Compound  Space group  Case  Functional  Remark  Top optical phonon [cm⁻¹]  lab value
W2Co3NiSi6  R3m, #160  -  MACE-MPA-0 (machine-learned potential)  without LO-TO splitting  346  -
ordered CuSn0.5Si0.5P2  I-4, #82  -  PET-OMAD-S (machine-learned potential)  without LO-TO splitting  450  -
ZrOs2Sn  Fm-3m, #225  -  optB86b-vdW  without LO-TO splitting  200  -
wurtzite SiGe  P63mc  -  GGA-PBEsol  without LO-TO splitting  404  Si0.5Ge0.5 (diamond-type random alloy, Fd-3m): highest zone-centre phonon = 490 cm⁻¹ (film, 300 K, Raman scattering)
carbon bisulfide  P4_2/mnm, #136  (001) plane strained biaxially by +2.25%, remaining dimensions unchanged  DFT-LDA  without LO-TO splitting  1532  unstrained CS2 (Cmce): highest zone-centre phonon = 1530 cm⁻¹ (ATR infrared)
Al2NP  Pmma, #51  -  PET-MAD-S 1.6+D3(BJ) (machine-learned potential)  without LO-TO splitting  770  -
MgAu2SiSe4  I-42m  -  PET-OMat-S (machine-learned potential)  without LO-TO splitting  373  -
Ge8H26Al2N4  P-1, #2  -  rVV10  without LO-TO splitting  2112  -
CoPt2Cu3  Pmmm, #47  -  r²SCAN  without LO-TO splitting  233  -
HfRuFeGe  F-43m, #216  -  GGA-PBEsol  without LO-TO splitting  250  -
CsCl-type TaMo  -  -  HSE  without LO-TO splitting  229  -
Ca2Au4GaGe3  P-4m2, #115  -  MACE-MPA-0 (machine-learned potential)  without LO-TO splitting  202  -
SnCu2SeS2  C2/m  -  GGA-PBEsol  without LO-TO splitting  323  -
TaMnNi6  P4/mmm, #123  -  r²SCAN  without LO-TO splitting  277  -
La5Y3Sb8  R-3m, #166  -  PET-OMAD-S (machine-learned potential)  without LO-TO splitting  143  -
LuAg2  P6/mmm, #191  -  PET-MAD-S 1.6 (machine-learned potential)  without LO-TO splitting  173  -
ZrTaSTe3  P3m1, #156  -  HSE06+D3(BJ)  without LO-TO splitting  320  -
RuYF6  R-3m, #166  -  GGA-PBEsol  without LO-TO splitting  629  -
C6Al2Cl10N2Te4  P-1, #2  -  rVV10  without LO-TO splitting  1471  -
C2H6N10O2  P-1, #2  at 2 GPa  PET-OMat-S+D3(BJ) (machine-learned potential)  without LO-TO splitting  2987  -
Ba2Pt4Sn3Bi  P-4m2, #115  -  GGA-PBEsol  without LO-TO splitting  168  -
Nb3InN  Cmcm, #63  -  GGA-PBEsol  without LO-TO splitting  591  -
Zr5IrIn4  P4/mmm, #123  -  PET-OMat-S (machine-learned potential)  without LO-TO splitting  198  -
Pb3Sn2ZnS6  C2/m, #12  -  PET-OMAD-S (machine-learned potential)  without LO-TO splitting  295  -
Ti4PtGa  I422  -  PET-OMAD-S (machine-learned potential)  without LO-TO splitting  305  -
NaO4Cl  P42/nmc  -  GGA-PBEsol  without LO-TO splitting  1107  -
UNi5  F-43m  +4.5% biaxial strain in the (111) plane  BEEF-vdW  without LO-TO splitting  363  -
Ti5Ni6Al  Immm, #71  -  MACE-MPA-0 (machine-learned potential)  without LO-TO splitting  267  -
EuNi2In2  C2/m, #12  -  r²SCAN  without LO-TO splitting  227  -
MnCoZn2  I4/mmm  -  r²SCAN  without LO-TO splitting  260  -
HfTi3SiC2  Cmcm, #63  -  MACE-MPA-0 (machine-learned potential)  without LO-TO splitting  574  -
C4H3Cl2NS  P21/c  at 1.5 GPa  rVV10  without LO-TO splitting  3167  -